Formula & Space group & measured & Functional & Remark & Result \\
\hline
trigonal Cd$_{2}$ZnSe$_{3}$ & P3m1 & Cd2ZnSe3 (alloy, P63mc): band gap 1.99 eV (295 K, photoluminescence) & HSE06 hybrid DFT & - & calculated minimum vertical band gap 1.576 eV \\
monoclinic Pd$_{5}$IrAg$_{2}$ & P2/m & - & r2SCAN meta-GGA & without LO-TO splitting & highest phonon wavenumber at q = 0 (without LO–TO splitting) 224 1/cm \\